TaSe2H (space group Cm) | HISS | calculated bandgap energy: 2.64 eV
Mg2Pd4Sc3, (0001) slab, around 9 Å in thickness, indices relative to the ordered structure's axes | HSEsol | calculated bandgap energy: 0.00 eV
Bi3Te2Se2 (space group C2/m), (110) surface, 12.5 Å film | HSE06 | calculated bandgap energy: 0.00 eV
Sc4InAl (space group P-6m2), (11-20) surface, 7.4 Å film | HSE06 | calculated bandgap energy: 0.00 eV
AuGaZr4 (space group No. 124) | HSE06 | calculated bandgap energy: 0.00 eV
Co4Ir5 (space group No. 139), (100) surface plane, 7.8 Å slab | r2SCAN (remark: not the ground state) | calculated bandgap energy: 0.00 eV
ScInSe2 (space group R-3m) | GW (G0W0@r2SCAN) | calculated bandgap energy: 0.59 eV
O3Y2 (space group No. 12) | HSE06 | calculated bandgap energy: 5.75 eV; vs experimental value: O3Y2 (cubic bixbyite, Ia-3): optical gap = 5.71 eV (powder, diffuse reflectance)
Co2GeTi (space group No. 225), (110) surface plane, 6.1 Å slab | PBEsol | calculated bandgap energy: 0.00 eV
CdSe (space group No. 136), (001) surface plane, 8.6 Å slab | HISS | calculated bandgap energy: 2.73 eV; vs experimental value: bulk CdSe (phase not stated): band gap = 1.67 eV (300 K, direct; zincblende and wurtzite not distinguished)
MgAl2HfO6 (space group R3) | HSE06 | calculated bandgap energy: 7.08 eV
Ga2VZr6 (space group No. 189) | HSE06 | calculated bandgap energy: 0.00 eV